DFT results

We ran r2SCAN on a neutral Ga-on-Al antisite (site 4 of 5) in GaAl5P2As4 (P3m1) (48-atom cell) and found that its mean outward NN displacement Δr around the defect is 0.002 angstrom and its largest host-atom relaxation distance is 0.006 angstrom.

We ran r2SCAN on the (010) facet of monoclinic Pb4SSeTe2 (C2/m, #12) (11.0 Å film) and found that its surface energy γ is 0.4 J/m².

We ran r2SCAN on the (11-20) facet of trigonal YScCu2Ga2 (P-3m1, #164) (4.2 Å film) and found that its mean nearest-neighbour distance is 2.567 angstrom, its vertical distance between the film's topmost and bottommost nuclei is 2.262 angstrom and its shortest interatomic distance is 2.445 angstrom.

We ran PBEsol on the (110) facet of cubic TiRhCoSn (F-43m, #216) (4.4 Å film) (remark: not the ground state) and found that its density of states N(E) averaged over approximately EF ± 0.2 eV is 0.925 states/eV per atom and its maximum atom-resolved spin moment is 0.000 μB.

We ran SevenNet-l3i5 (machine-learned potential) on cubic CoV (Pm-3m, #221) and found that its volume is 12 Å3/atom.

When ScZrIn (P63/mmc) is calculated with PET-OMat-S (machine-learned potential), the isotropic shear modulus μ (Hill approximation) is 36.30 GPa, the Young's modulus (Voigt–Reuss–Hill average) is 93.68 GPa, the second-order elastic constant C11 is 135.2 GPa, the second-order elastic constant C12 is 57.85 GPa, the second-order elastic constant C13 is 52.90 GPa and the second-order elastic constant C33 is 88.68 GPa.

We ran r2SCAN+rVV10 on the Sn_Ga defect (next to 8 Ga and 4 Mn) in tetragonal Mn2Ga3 (P4/m, #83) (1 in 18) and found that its substitution energy is 1.2 eV.

We ran PBEsol on Ta6WMo5 (C2/m) and found that its density of states N(E) averaged over approximately EF ± 0.4 eV is 0.738 states/eV per atom.

We ran r2SCAN on the Mo_Ti defect (site 5 of 5) in orthorhombic HfTi5NbN7 (Imm2, #44) (10% Mo) and found that its a-axis lattice constant is 3.040 angstrom, its length of lattice vector b is 4.319 angstrom, its c is 21.42 angstrom, its average distance from the dopant site to its 6 nearest neighbors is 2.192 angstrom and its change in cell volume per atom is 0.387 %.

When Cd4ZnHgTe6 (P1) is calculated with Stillinger-Weber (force field), the isotropic shear modulus μ (Hill approximation) is 19.24 GPa, the Young's modulus (Voigt–Reuss–Hill average) is 50.43 GPa, the highest Γ-point phonon frequency of the simulation cell is 249.6 cm-1, the ΔH_mix relative to Cd2HgTe3 (Cc) and Cd2ZnTe3 (Cc) is 1.394 meV/atom, the Poisson's ratio (Hill) is 0.311 and the polycrystalline longitudinal elastic wave velocity vl is 3.356 km s⁻¹.

When the (11-20) facet of hexagonal Au2CuSn3 (P6322, #182) (7.4 Å film) is calculated with r2SCAN, the theoretical energy gap is 0.0 eV.

We ran r2SCAN on a neutral Ca-on-La antisite in CaLaSe2 (P4/mmm) (32-atom cell) and found that its density of states N(E) averaged over approximately EF ± 0.4 eV is 0.328 states/eV per atom.

We ran vdW-DF3-opt1 on rhombohedral TaNb2C2 (R-3m, #166) and found that its theoretical energy gap is 0.0 eV.

We ran PBEsol on the (100) facet of tetragonal CdZn2SSe2 (I-4m2, #119) (6.0 Å film) and found that its ionization potential (IP) is 5.6 eV.

We ran PET-OMat-S (machine-learned potential) on the (100) surface of Ti2Te3 (C2/m) (6.0 Å film) and found that its surface energy γ is 0.0 J/m².

When the neutral H_i defect in cubic Pt7Ag (Fm-3m, #225) (32-atom cell) is calculated with r2SCAN+SOC, the density of states N(E) averaged over approximately EF ± 0.4 eV is 1.025 states/eV per atom.

We ran LDA on a neutral H interstitial in K2MnSe2 (Ibam) (30-atom cell) (remark: not the ground state) and found that its net spin magnetization integrated over the cell is 29 μB and its maximum atom-resolved spin moment is 4.413 μB.

We ran r2SCAN on tetragonal FePt2 (I41/amd, #141) and found that its volume is 14 Å3/atom.

As measured, bulk Au (Fm-3m) has a band gap of 0 eV (a metal, no gap). We ran HSE06 on the (311) facet of body-centered cubic gold (12.2 Å film) and found that its theoretical energy gap is 0.0 eV.

We ran MACE-MPA-0 (machine-learned potential) on monoclinic Ac4Cu3AgO4SeS3 (Cm, #8) and found that its ΔHf is -2.1 eV per atom.

We ran PBEsol on the (010) facet of orthorhombic Ti6MoCo5 (Cmmm, #65) (18.8 Å film) and found that its WF is 4.3 eV.

We ran r2SCAN on the neutral V_Ru defect in trigonal RuNiCuAl3 (P3m1, #156) (36-atom cell) and found that its mean outward NN displacement Δr around the defect is -0.015 angstrom and its largest host-atom relaxation distance is 0.069 angstrom.

When monoclinic Cu2Ga2SeTe3 (Cm, #8) is calculated with r2SCAN, the a-axis lattice constant is 11.79 angstrom, the length of lattice vector b is 8.421 angstrom, the c is 8.383 angstrom, the D_calc is 5.812 g cm⁻³, the mean nearest-neighbour distance is 2.494 angstrom and the angle β between the conventional lattice vectors a and c is 90.27 degrees.

When a sheet of TiSn3S7Se (Pm) (1 layer) is calculated with rev-vdW-DF2, the ionization potential (IP) is 6.2 eV.

In the lab, NbS3 (type II, P21/m) shows a band gap of 0.38 eV (Peierls (CDW) gap 2Δ, below the Peierls transition, resistivity). When niobium trisulfide-I is calculated with HSE06+D3, the theoretical minimum direct band gap is 1.476 eV.

When Hf2AlN MAX phase is calculated with r2SCAN+SOC, the theoretical energy gap is 0.0 eV.

When the neutral O_i defect in tetragonal MnCoPd6 (P4/mmm, #123) (32-atom cell) is calculated with PBEsol, the density of states N(E) averaged over approximately EF ± 0.4 eV is 1.133 states/eV per atom, the spin polarization near the Fermi level is -33.55 % and the maximum atom-resolved spin moment is 3.855 μB.

We ran PBEsol on the (100) facet of orthorhombic BaSbO2Cl (Cmcm, #63) (5.8 Å film) and found that its surface energy γ is 0.7 J/m².

We ran HSE06 on orthorhombic PdZn5 (Amm2, #38) (remark: doubtful: it includes the strain energy of another functional's geometry) and found that its ΔHf is -0.2 eV per atom.

We ran r2SCAN on the (0001) facet of trigonal MnPt2Ni9 (P-3m1, #164) (18.6 Å film) (remark: doubtful) and found that its spin polarization near the Fermi level is -56.26 %.

We ran rev-vdW-DF2 on triclinic ZrSOI2 (P-1, #2) and found that its ΔH_mix relative to ZrS2I2 (P-1) and ZrO2I2 (P-1) is -78.00 meV/atom.

We ran r2SCAN on the neutral V_Al defect (site 1 of 2) in triclinic In4GaAl2As7 (P1, #1) (28-atom cell, from the pure elements) (remark: doubtful: it includes the strain energy of another functional's geometry) and found that its energy of formation is 4.2 eV.